We ran PBEsol on a C<sub>N</sub> center (site 2 of 6) in InAl<sub>5</sub>N<sub>6</sub> in P3m1 (5.56% C) and found that its lattice constant a is 3.186 angstrom, its c is 15.46 angstrom, its average of the 4 shortest interatomic distances from the doping site is 1.955 angstrom and its volume change per atom is 0.744 %.

We ran HSE06 on a Br<sub>S</sub> center in germanium disulfide in I-42d (1 in 32) and found that its theoretical widest gap in the density of states around E<sub>F</sub> is 2.045 eV, its theoretical energy gap between occupied and unoccupied states is 0.928 eV, its total spin magnetic moment of the cell is 1 μB and its highest spin moment of any atom is 0.124 μB. When undoped GeS2 (phase not stated) is measured, the band gap is 3.4 eV.

We ran MS0 on diyttrium carbide in Fd-3m and found that its density of states within about 0.4 eV of the Fermi energy is 0.699 states/eV per atom.

We ran r2SCAN on a neutral V<sub>Mg</sub> center (next to 6 Ga, 2 In and 4 Mg) in Mg<sub>6</sub>InGa<sub>5</sub> in C2/m (24-atom cell) and found that its average displacement of first-nearest-neighbor atoms away from the defect site is -0.087 angstrom and its greatest distance moved by any host atom is 0.248 angstrom.

When Ca<sub>6</sub>HfSe<sub>6</sub>S<sub>2</sub> in I4/mmm is calculated with PBEsol, the longitudinal wave velocity of the polycrystalline aggregate is 4.651 km s⁻¹, the polycrystalline transverse sound velocity is 2.756 km s⁻¹ and the elastic-constant Debye temperature T<sub>D</sub> is 308.1 K.

When Si<sub>5</sub>C in P-3m1 is calculated with r2SCAN, the density of states within about 0.4 eV of the Fermi energy is 0.082 states/eV per atom.

We ran r2SCAN on ilmenite-type MgGeO3 in R-3 and found that its V/N is 9.7 Å^3/atom. In experiments on it, the volume is 9.67 Å³/atom (diffraction).

When a vanadium substitutional on yttrium in fergusonite yttrium niobate in C2/c (1 in 8) is calculated with r2SCAN, the total spin magnetic moment of the cell is 2 μB and the highest spin moment of any atom is 1.718 μB.